Calculated properties

| Compound | Symmetry | System | Method | Remark | Result | measured |
|---|---|---|---|---|---|---|
| orthorhombic InS | - | - | PBEsol0 | - | calculated direct gap Eg,dir 2.786 eV | smallest direct gap = 2.58 eV (orthorhombic, single crystal, 10 K, optical absorption) |
| cubic Al1 Ba2 O6 Ta1 | Fm-3m | - | DFT-r2SCAN | - | enthalpy of formation -3.30 eV/atom | - |
| Al2CTe | R3m | neutral Al vacancy (4-fold site), 28-atom cell | MS2 | doubtful: the moment doesn't fit the electron count, so bands are partly filled on this k-mesh | net magnetic moment of the simulation cell (spin only) 1.2 μ_B; largest atomic spin magnetic moment 0.207 μ_B | - |
| FeB-type TiSi | - | (100) face, film thickness 12.8 Å | rev-vdW-DF2 | - | density of states N(E) averaged over approximately EF ± 0.2 eV 0.537 states/eV per atom | - |